ordered V3Al0.5Ga0.5 [Pm-3, #200] (in the V6AlSn lattice) was studied in AM05, where its DOS within ~0.2 eV of EF equals 1.860 states/eV per atom, its electron spin polarization in an energy window around EF equals -4.67 % and its largest local spin magnetic moment μ_spin equals 0.236 Bohr magnetons.

ScCo2Pb [Fm-3m, #225] was studied in HSE06, where its DOS within ~0.2 eV of EF equals 0.458 states/eV per atom, its electron spin polarization in an energy window around EF equals -58.07 % and its largest local spin magnetic moment μ_spin equals 1.861 Bohr magnetons.

Al5N2PAs2 [Cm, #8] was studied in HSE06, where its computed minimum vertical band gap equals 1.426 eV.

In experiments on Ni3Mn (Pm-3m), the volume is 11.60 Å³/atom (diffraction). Cu3Au-type Ni3Mn was studied in PBEsol, where its mean atomic volume equals 10.8 Å3/atom.

TeSeO6 [R-3, #148] (ε = +2.4% along [0001], all other strain components zero) was studied in PBEsol (remark: doubtful), where its low-frequency dielectric constant equals 21.4.

Within r2SCAN, ordered CsSrAs0.5Sb0.5 [P4mm, #99] is found to have a one-third of the trace of the high-frequency dielectric tensor of 5.474 and an orientationally averaged refractive index in the long-wavelength limit of 2.340.

ordered Mg0.5Cd0.25Zn0.25Te [Pmm2, #25] was studied in r²SCAN+D3(BJ)-ATM, where its electron effective mass m* equals 0.16 mₑ.

Sr2AlAsO6 [Fm-3m, #225] was studied in PET-MAD-S 1.6 (machine-learned potential), where its mean atomic volume equals 10.7 Å3/atom.

ordered BaW0.5Mo0.5O4 [I-4, #82] was studied in PBEsol (remark: doubtful), where its directionally averaged hole effective mass (harmonic mean) equals 2.991 mₑ.

Ba2GaTe4 [P2_1/m, #11] was studied in PET-OMat-S (machine-learned potential), where its ΘD (elastic) equals 153.9 K.

scandium oxide fluoride [F-43m, #216] was studied in HSE06, where its computed minimum vertical band gap equals 6.859 eV.

Within SCAN, Hf2RhAl3 [R-3m] is found to have a mean atomic volume of 16.4 Å3/atom.